DFT results

r2SCAN+rVV10 gives RbTl2BrCl2 [No. 123] a theoretical density of 6.13 g/cm³, a decomposition energy ΔEd (compound minus competing phases) of 4 meV/atom and a cohesive energy (E_coh) of 3.09 eV atom⁻¹. r2SCAN, at 300 K with vibrations gives ThS2 [No. 225] an equilibrium volume at 300 K (r2SCAN + phonons) of 25.08 Å3/atom. As measured, ThS2 (Pnma) has a volume of 22.29 Å³/atom (diffraction). HSE06 predicts that NaLiS [P4/nmm] has a theoretical band gap Eg of 4.21 eV. HSE06 gives NaAsTe2 [No. 15] a formation energy of -0.41 eV atom⁻¹.